hexagonal LiBaAs (space group P-6m2, #187) by PBEsol -> harmonic mean of the directional hole effective masses 0.131 m₀
PbTiO3 (space group P4mm) by GW (G₀W₀@PBE) -> calculated band gap E_g 3.26 eV
trigonal NbMo2 (space group P-3m1, #164) by PET-MAD-S 1.6 (machine-learned potential) -> lowest optical phonon frequency at Γ (imaginary shown as negative) 166.3 cm^-1
bulk Janus 2H-MoSSe, +2% biaxial strain in the (0001) plane by rev-vdW-DF2 -> E_strain 10.65 meV atom⁻¹, avg. in-plane stress (+ = tension) 4.502 GPa
ZnO (space group F-43m), -1.2% uniaxial strain along [110] by r²SCAN -> CBM effective mass 0.18 m₀ [measured: unstrained ZnO (P63mc): electron mass 0.27 m_e (mean value)]
beta-Cu3Sb by LDA -> cell volume per atom 13.9 Å³ per atom
bcc Na, at 8 GPa by r²SCAN -> e-ph coupling constant 0.107, average distance an electron travels between collisions at 300 K 50.09 nm [measured: Na (Im-3m) at ambient pressure: electron–phonon coupling constant 0.16 (recommended thermodynamic lambda)]
rhombohedral Ta3W3Al2 (space group R32, #155) by PBE -> cell volume per atom 16.5 Å³ per atom
hexagonal Zr2CN (space group P-6m2, #187) by SevenNet-l3i5 (machine-learned potential) -> cell volume per atom 12.9 Å³ per atom
AlB2-type LuB2 by PBEsol (remark: doubtful) -> bulk resistivity at room temperature 9.6 μΩ cm
ZrNbMo2 (space group Fm-3m) by MACE-MPA-0 (machine-learned potential) -> polycrystalline P-wave velocity 5.237 km s⁻¹, shear sound speed (polycrystalline) 1.692 km s⁻¹, Θ_D (elastic) 219.3 K
anatase TiO2 by r²SCAN -> harmonic mean of the directional hole effective masses 1.465 m₀ [measured: hole mass 0.8 m_e (anatase, 298 K)]
TlBiTeSe (space group C2/m) by PBE -> harmonic mean of the directional hole effective masses 0.179 m₀, mixing enthalpy with respect to R-3m TlBiSe2 and R-3m TlBiTe2 7.419 meV atom⁻¹
wurtzite InN, -0.5% uniaxial strain along [0001] by PBEsol -> lattice parameter along the a axis 3.546 Å, lattice constant c 5.692 Å, mass density 6.904 g cm⁻³, average nearest-neighbor distance 2.158 Å, shortest bond length from In to its first coordination sphere 2.158 Å, longest In bond length in the first coordination shell 2.164 Å [measured: unstrained InN (hexagonal, P63mc): a = 3.548 Å; unstrained InN (wurtzite, P63mc): density 6810 kg/m³, or 6.81 g/cm³ (300 K)]
tetragonal Ba2ZnN2 (space group I4/mmm, #139) by TPSS -> formation energy per atom -0.48 eV/atom
Ag (space group Fm-3m) by PBEsol -> mean density of states in a window of roughly ±0.2 eV centred on E_F 0.263 states/eV per atom, avg. Fermi velocity v_F 14.19 10⁵ m/s, Voigt–Reuss–Hill shear modulus 35.18 GPa, modulus of elasticity (Hill average) 96.09 GPa, elastic constant C11 144.1 GPa, elastic constant C12 106.6 GPa [measured: shear modulus 29.5 GPa, Young's modulus 82.7 GPa (isotropic), C11 120 GPa (fcc, single crystal, 298 K), C12 93 GPa (cubic, single crystal, 298 K, adiabatic)]